Simulation summary

At the DFT (PBE) level, Au3CsSe2 (P-3m1, no. 164) shows an average volume per atom of 34.6 A^3/atom. Measurements on it find a volume of 29.64 Å³/atom (diffraction).

At the PET-OMAD-S (machine-learned potential) level, magnesium tin nitride (P3m1, no. 156) (at 5 GPa) shows an average volume per atom of 13.5 A^3/atom.

According to PET-OMat-S (machine-learned potential), O12Ru2Sr6Zn (C2/m, no. 12) (+0.75% biaxial strain in the (001) plane) has an average volume per atom of 14.5 A^3/atom.

According to MACE-MPA-0 (machine-learned potential), CoFeO2 (P3m1, no. 156) has an average volume per atom of 10.6 A^3/atom.

According to DFT (PBEsol), TaTiSi2 (R-3m) has an average volume per atom of 16.2 A^3/atom.

According to DFT (PBE), α-titanium has an average volume per atom of 17.3 A^3/atom. When it is measured, the volume is 17.66 Å³/atom (diffraction).

According to DFT (PBEsol), double perovskite Ba2MoO6Zn has an average volume per atom of 13.1 A^3/atom.

At the PET-MAD-S 1.6+D3(BJ) (machine-learned potential) level, zirconium chloride (P2/c, no. 13) (+2.4% uniaxial strain along [100]) shows an average volume per atom of 27.7 A^3/atom. When unstrained ZrCl4 (P2/c) is measured, the volume is 27.82 Å³/atom (diffraction).

According to DFT (PBE), TaW3 (R-3m, no. 166) has an average volume per atom of 16.9 A^3/atom.

At the MACE-MPA-0 (machine-learned potential) level, chalcopyrite CGSe shows an average volume per atom of 22.7 A^3/atom. As measured, it has a volume of 21.76 Å³/atom (293 K, diffraction).

At the DFT (PBE) level, ordered PbS0.25Se0.5Te0.25 (Cm, no. 8) shows an average volume per atom of 31.1 A^3/atom.

At the DFT (PBE) level, S3SrV (P63/mmc, no. 194) shows an average volume per atom of 21.0 A^3/atom.